Computed values

TaNb3B4 (space group Pm-3m, #221)
functional: PET-MAD-S 1.6 (machine-learned potential)
mean atomic volume: 12 A^3/atom

CuPdAu7 (space group P-31m, #162)
functional: PBEsol
mean atomic volume: 16 A^3/atom

V2Ru (space group I4/mmm, #139)
functional: rMS-RPBEl
mean atomic volume: 13 A^3/atom

Ba2ScAuO6 (space group Fm-3m, #225)
functional: r²SCAN
mean atomic volume: 14 A^3/atom

C3H6N8 (space group P-1), -1% biaxial strain in the (001) plane
functional: r2SCAN+D4
mean atomic volume: 8 A^3/atom
experiment: unstrained C3H6N8 (P-1): volume 8.57 Å³/atom (150 K, diffraction)

Rb3CrO4 (space group I-42m)
functional: CHGNet 0.3.0 (machine-learned potential)
mean atomic volume: 22 A^3/atom

α-TiPd, ε_[001] = +0.5%, uniaxial
functional: HSE06
mean atomic volume: 15 A^3/atom
experiment: unstrained TiPd (Pm-3m): volume 16.08 Å³/atom (diffraction)

Sc6Fe3Zn3BC2 (space group C2/m, #12)
functional: r²SCAN
mean atomic volume: 15 A^3/atom

InO (space group P41212)
functional: MACE-MPA-0+D3(BJ) (machine-learned potential)
mean atomic volume: 23 A^3/atom

AgBiS2 (space group R3m, #160)
functional: MN15
remark: doubtful: it relaxed to a cell whose proportions differ from the given one's by over 8%
mean atomic volume: 25 A^3/atom
experiment: AgBiS2 (P-3m1): volume 22.79 Å³/atom (diffraction)

CaPt6B2 (space group P6/mmm, #191), external pressure of 3 GPa
functional: rMS-RPBEl
mean atomic volume: 16 A^3/atom

AlSe2 (space group P-3m1, #164)
functional: rev-vdW-DF2
mean atomic volume: 21 A^3/atom

CdZn5S6 (space group R3, #146), ε_[11-20] = +4.5%, uniaxial
functional: PBEsol
mean atomic volume: 20 A^3/atom

NaLa2Se3 (space group P-3m1, #164)
functional: r²SCAN
mean atomic volume: 28 A^3/atom

Mo2AsN (space group Pmm2, #25)
functional: PBEsol
mean atomic volume: 13 A^3/atom

Pb (space group Pm-3n, #223)
functional: PBEsol
mean atomic volume: 31 A^3/atom
experiment: Pb (Fm-3m): volume 30.32 Å³/atom (diffraction)

LiYCu4 (space group F-43m)
functional: PBEsol
mean atomic volume: 15 A^3/atom

Zn2Al2N2SO (space group Pm)
functional: SevenNet-l3i5 (machine-learned potential)
mean atomic volume: 13 A^3/atom

PbSnS2 (space group P4/mmm, #123)
functional: r2SCAN+SOC
mean atomic volume: 26 A^3/atom

Co6SiSb (space group P4/mmm, #123)
functional: SevenNet-l3i5 (machine-learned potential)
mean atomic volume: 12 A^3/atom

Ga4N2PAs (space group P3m1, #156), P3m1 atomic arrangement with 10% mixed pairs
functional: PET-OMat-S (machine-learned potential)
mean atomic volume: 17 A^3/atom

CoCuIn (space group I4mm, #107), external pressure of 12 GPa
functional: r²SCAN
mean atomic volume: 13 A^3/atom

Zr4NiGaN2 (space group P-6m2, #187), biaxial ε∥ = -0.75%, (0001) plane
functional: MACE-MPA-0 (machine-learned potential)
mean atomic volume: 15 A^3/atom

SnSe3 (space group P4/nmm, #129)
functional: r2SCAN-L
remark: doubtful: it relaxed to a cell whose proportions differ from the given one's by over 8%
mean atomic volume: 26 A^3/atom